[r²SCAN] CuAl5S8 [F-43m], temperature: 300: c-axis lattice thermal conductivity at room temperature from the Boltzmann transport equation with r2SCAN = 7.90 W/(m·K)
[r²SCAN+rVV10] TaSe₅ [Cmcm, no. 63]: ΔE_f = -0.4 eV/atom
[r²SCAN+U] Rb₂Ni₂S₃O₁₂ [P2₁3, no. 198]: ρ_calc = 3.90 g/cm^3, energy relative to competing phases = -10 meV atom⁻¹
[r²SCAN] MgAl2SiN4 [Pmn21]: ΔE_f = -1.5 eV/atom
[r²SCAN+rVV10] AlSb [P4₂/mnm, no. 136]: volume per atom = 31 Å³ per atom; vs expt.: AlSb (F-43m): volume 28.86 Å³/atom (diffraction)
[r²SCAN] SnCdAg₂Te₄ [Pc, no. 7]: ρ_calc = 5.84 g/cm^3, energy relative to competing phases = -6 meV atom⁻¹, cohesive energy E_c = 2.66 eV/atom
[r²SCAN] BiBr₃ [R3̄c, no. 167]: computed lowest direct bandgap = 2.23 eV
[r²SCAN+rVV10] Hf4SbN4Br2 [R-3m], (0001) surface: work function = 4.7 eV
[r²SCAN+rVV10] LiPtTe2 [P-3m1]: magnetization M = 0.0 μ_B/atom
[r²SCAN] CuNi₂Ra₂ [P3̄m1, no. 164]: G-modulus = 12 GPa, Young's modulus of elasticity = 31 GPa
[strained cells' stresses (r²SCAN+rVV10)] HgTe₆ [C2, no. 5]: longitudinal elastic constant supplied to AMSET = 42 GPa
[GGA-PBEsol] (0 0 1)-oriented Zn₄Rb₃As₄Br surface [P4/mmm, no. 123]: work function = 1.9 eV
[r²SCAN] BiNb₉ [P4/mmm, no. 123]: magnetization M = 0.0 μ_B/atom
[r²SCAN] SnMgO₂F₂ [Pmma, no. 51]: G-modulus = 71 GPa, Young's modulus of elasticity = 184 GPa
[r²SCAN with independent particles and HSE06's gap, where absorption reaches 1 per μm] Ga₆Se₅S₄ [Pmmn, no. 59] (remark: by direct transitions alone, 0.49 eV above the indirect gap): optical absorption edge taken at α = 1 μm⁻¹ = 2.31 eV
[r²SCAN] Tl₃PO₄ [P6₃, no. 173]: K_0 = 14 GPa